Within DFT (r2SCAN), Ga₂InAuLa (Imm2) is found to have a V/N of 22.1 Å³/atom.

Within hybrid DFT (HSE06), CuYMg (P-62m) is found to have a V/N of 21.7 Å³/atom.

Ni₄La₆N₆SbP₃ (Amm2) was studied in DFT (r2SCAN), where its V/N equals 16.2 Å³/atom.

Within PET-OMat-S (machine-learned potential), TaW (P-1) is found to have a V/N of 17.1 Å³/atom.

Within DFT (r2SCAN), Sr3MgC8 (Cm) is found to have a V/N of 17.7 Å³/atom.

Within r²SCAN+D3(BJ)-ATM, SrHI (P4/nmm) is found to have a V/N of 26.3 Å³/atom. When it is measured, the volume is 26.91 Å³/atom (diffraction).

Within hybrid DFT (HSE06), Cd₂Zn₂Fr₄Sb₃As (Imm2) is found to have a V/N of 39.2 Å³/atom.

Within DFT (r2SCAN), Na₂RbAs (Pmmn) is found to have a V/N of 31.8 Å³/atom.

Ni₂CoSe₄ (C2/m) was studied in MACE-MPA-0 (machine-learned potential), where its V/N equals 16.6 Å³/atom.

Ru₂CsP₂ (I4/mmm) was studied in DFT-PBEsol, where its V/N equals 22.1 Å³/atom.

chalcopyrite GaCuTe₂ was studied in DFT-PBEsol, where its V/N equals 26.8 Å³/atom.

Within HSE12s, Ti2V3Mo2 (C2/m) is found to have a V/N of 14.6 Å³/atom.

ZnRhRuTi (F-43m) was studied in DFT (r2SCAN), where its V/N equals 13.8 Å³/atom.

Within DFT-PBEsol, Ga₅FeRu₄ (P4/mmm) is found to have a V/N of 13.1 Å³/atom.

Within MS0, SnHf₂Ca₃N₆ (C2/m) is found to have a V/N of 13.1 Å³/atom.

Within PET-MAD-S 1.6 (machine-learned potential), Zn₃AuMg₄ (R-3m) is found to have a V/N of 17.3 Å³/atom.